1. Mo4Al (I4/m): DFT (PBEsol) near-Fermi-level density of states (DOS, window half-width ≈ 0.2 eV) 0.561 states/eV per atom, shear modulus (VRH average) 113.3 GPa, Hill-averaged Young's modulus 293.1 GPa, single-crystal elastic constant C11 382.2 GPa, single-crystal elastic constant C12 150.5 GPa, single-crystal elastic constant C13 169.8 GPa
2. orthorhombic CaF₂ (calcium fluoride) (Pnma): r2SCAN meta-GGA computed smallest direct gap 8.726 eV; vs measured: CaF2 (Fm-3m): smallest direct gap = 12.1 eV (far-UV reflectance)
3. monoclinic Cs₂KRbPt₂C₄ (Cm): HSE06 hybrid DFT shortest Rb–neighbor distance in the first coordination shell 3.277 Å, largest Rb–ligand distance in the first coordination shell 3.969 Å
4. V3C2N (Immm), +1.5% biaxial strain in the (001) plane: DFT (PBEsol) (remark: without LO-TO splitting) ω_max(Γ) 689 cm-1